When InN (F-43m) (-0.8% biaxial strain in the (001) plane) is calculated with AM05 (remark: without LO-TO splitting), the top zone-centre optical mode is 446 cm-1. When InN (F-43m) is measured, the highest zone-centre phonon is 457 cm⁻¹ (film, Raman scattering).

When AlAgCl3Br (P1, no. 1) is calculated with r²SCAN (remark: without LO-TO splitting), the top zone-centre optical mode is 483 cm-1.

We ran r²SCAN on 4H-silicon carbide (at a pressure of 2.5 GPa) (remark: without LO-TO splitting) and found that its top zone-centre optical mode is 939 cm-1. Experimentally, SiC (3-layer polytype, F-43m) at ambient pressure has a highest zone-centre phonon of 795 cm⁻¹ (Raman).

When HP-Bi2O3 (P31c) is calculated with GGA-PBEsol (remark: without LO-TO splitting), the top zone-centre optical mode is 539 cm-1.

We ran GGA-PBEsol on SrBa2O3 (Immm, no. 71) (+3% [010] uniaxial strain) (remark: without LO-TO splitting) and found that its top zone-centre optical mode is 334 cm-1.

We ran r²SCAN on Zn2Mg2SSe3 (P3m1, no. 156) (remark: without LO-TO splitting) and found that its top zone-centre optical mode is 373 cm-1.

When Hg2Zn3STe4 (R3m) is calculated with r²SCAN (remark: doubtful: differences from other cells or methods may come from unequal k-meshes, smearings or other settings; without LO-TO splitting), the top zone-centre optical mode is 303 cm-1.

We ran PET-OMAD-S (machine-learned potential) on Ga2In3Sb5 (I-4m2, no. 119) (remark: without LO-TO splitting) and found that its top zone-centre optical mode is 205 cm-1.

When SnMg3Se4 (P4/mmm, no. 123) is calculated with GGA-PBEsol (remark: without LO-TO splitting), the top zone-centre optical mode is 253 cm-1.

We ran r²SCAN on La3P2Te (Immm, no. 71) (remark: without LO-TO splitting) and found that its top zone-centre optical mode is 252 cm-1.

We ran MACE-MPA-0 (machine-learned potential) on RhIr3Co2Ta2 (Fmmm, no. 69) (remark: without LO-TO splitting) and found that its top zone-centre optical mode is 250 cm-1.

We ran r²SCAN on Ga4BAs5 (I-4m2, no. 119) (-1% [100] uniaxial strain) (remark: without LO-TO splitting) and found that its top zone-centre optical mode is 579 cm-1.

When Pd3Ta (Pmmn, no. 59) is calculated with HSE (remark: without LO-TO splitting), the top zone-centre optical mode is 230 cm-1.

We ran r²SCAN on Ga4InSb5 (I-4, no. 82) (remark: without LO-TO splitting) and found that its top zone-centre optical mode is 218 cm-1.

When YBa2AsO6 (Fm-3m, no. 225) is calculated with GGA-PBEsol (remark: without LO-TO splitting), the top zone-centre optical mode is 733 cm-1.

When HgMgS2 (P-4m2, no. 115) (at a pressure of 1 GPa) is calculated with GGA-PBEsol (remark: without LO-TO splitting), the top zone-centre optical mode is 359 cm-1.

When Sn3Ga3Sr2BaH3 (R3, no. 146) is calculated with GGA-PBEsol (remark: without LO-TO splitting), the top zone-centre optical mode is 1190 cm-1.

When Ni6FeSb (Cmmm) is calculated with HSE (remark: doubtful; without LO-TO splitting), the top zone-centre optical mode is 279 cm-1.

When VNbSe5 (Pnma, no. 62) is calculated with GGA-PBEsol (remark: without LO-TO splitting), the top zone-centre optical mode is 381 cm-1.

When Ga4NP2As (Cm, no. 8) (biaxially strained by -1.2% in the (001) plane) is calculated with SevenNet-0 (machine-learned potential) (remark: without LO-TO splitting), the top zone-centre optical mode is 385 cm-1.

We ran rVV10 on 2H-tungsten diselenide (P6_3/mmc, no. 194) (sheared by +1.2% between the [11-20] and [1-100] axes) (remark: without LO-TO splitting) and found that its top zone-centre optical mode is 289 cm-1. In the lab, unstrained WSe2 (P63/mmc) shows a highest zone-centre phonon of 310 cm⁻¹ (resonant Raman scattering).

When Mo3NbTa (R3m, no. 160) is calculated with GGA-PBEsol (remark: without LO-TO splitting), the top zone-centre optical mode is 244 cm-1.

We ran PET-OMat-S (machine-learned potential) on NbZrAs (I4/mmm, no. 139) (in the ZrNbSb lattice) (remark: without LO-TO splitting) and found that its top zone-centre optical mode is 204 cm-1.

When AlNaSe2 (C2/c, no. 15) (biaxially strained by +0.8% in the (001) plane) is calculated with HSE (remark: without LO-TO splitting), the top zone-centre optical mode is 429 cm-1.

We ran r²SCAN on HfSc2S4 (Cmmm, no. 65) (remark: without LO-TO splitting) and found that its top zone-centre optical mode is 345 cm-1.

We ran r2SCAN+D3(BJ) on SrHe2TiF6 (Fm-3m, no. 225) (in the CaHe2TiF6 lattice) (remark: without LO-TO splitting) and found that its top zone-centre optical mode is 735 cm-1.

We ran LC-ωPBE on Cd3BeS3Te (R3m) (remark: without LO-TO splitting) and found that its top zone-centre optical mode is 471 cm-1.

We ran PET-OMat-S+D3(BJ) (machine-learned potential) on In5AlAs3Bi3 (P3m1) (-1% uniaxial strain along [11-20]) (remark: without LO-TO splitting) and found that its top zone-centre optical mode is 340 cm-1.

We ran GGA-PBEsol on AlAcK2Se4 (P2/m, no. 10) (remark: without LO-TO splitting) and found that its top zone-centre optical mode is 253 cm-1.

When W2SiP (P4mm, no. 99) is calculated with PET-OMAD-S (machine-learned potential) (remark: without LO-TO splitting), the top zone-centre optical mode is 376 cm-1.

When AgP3O6 (P2/m) is calculated with r²SCAN (remark: without LO-TO splitting), the top zone-centre optical mode is 878 cm-1.

We ran MACE-MPA-0 (machine-learned potential) on Ti4Cu3Hg (I4/mmm) (remark: without LO-TO splitting) and found that its top zone-centre optical mode is 277 cm-1.